Calculated properties

ZrCu$_{2}$Ga$_{2}$ (I4/mmm, No. 139) by OFR2 -> theoretical band gap 0.00 eV
CuZr$_{2}$Sb$_{3}$ (P-4m2, No. 115) by LAK -> theoretical band gap 0.00 eV
ordered Sr$_{0.5}$Ca$_{0.5}$Sc$_{2}$O$_{4}$ (F-43m, No. 216) by BLYP -> theoretical band gap 3.65 eV
Rb$_{2}$TiCl$_{4}$Br$_{2}$ (I4/mmm, No. 139), +0.8% isotropic strain within the (001) plane by HSE06 -> theoretical band gap 3.10 eV
ordered MgCdSnSe$_{2.5}$S$_{0.5}$ (Cm, No. 8) by mBEEF -> theoretical band gap 0.51 eV
TiVPd8 (P4/m) by r²SCAN+SOC -> theoretical band gap 0.00 eV
Ta$_{2}$Pd (P4/nmm, No. 129) by vdW-DF3-opt2 -> theoretical band gap 0.00 eV
Al$_{2}$STe$_{2}$ (Imm2, No. 44) by M11 -> theoretical band gap 7.80 eV
cubic HgTe (F-43m, No. 216), +2% strain along [111], no Poisson relaxation by PBEsol -> theoretical band gap 0.00 eV [lab value: unstrained HgTe (F-43m): band gap = 0 eV (a semimetal, at an unstated temperature)]
CsNaCdTe$_{2}$ (I-4m2, No. 119) by r²SCANh -> theoretical band gap 2.14 eV
PbHfO$_{3}$ (Cm, No. 8) by HSE06 -> theoretical band gap 3.64 eV [lab value: PbHfO3 (perovskite, Pbam): band gap = 3.4 eV (optical measurement)]
Mg$_{2}$SiS$_{4}$ (Fd-3m, No. 227) by r2SCAN -> theoretical band gap 1.71 eV
B2 IrAl (Pm-3m), +2.25% biaxial strain in the (110) plane by WC -> theoretical band gap 0.00 eV
NbCoNiAl (F-43m, No. 216), uniaxial [111] strain of +2% by HSE06 -> theoretical band gap 0.00 eV
Rh$_{2}$Al$_{2}$Sn (P-3m1, No. 164) by HSE06 -> theoretical band gap 0.00 eV
BeO (P42/mnm), +1% biaxial strain in the (110) plane by GW (G0W0 from r²SCAN) -> theoretical band gap 10.15 eV [lab value: unstrained BeO (P63mc): band gap = 10.59 eV (ground-state structure, not zinc-blende)]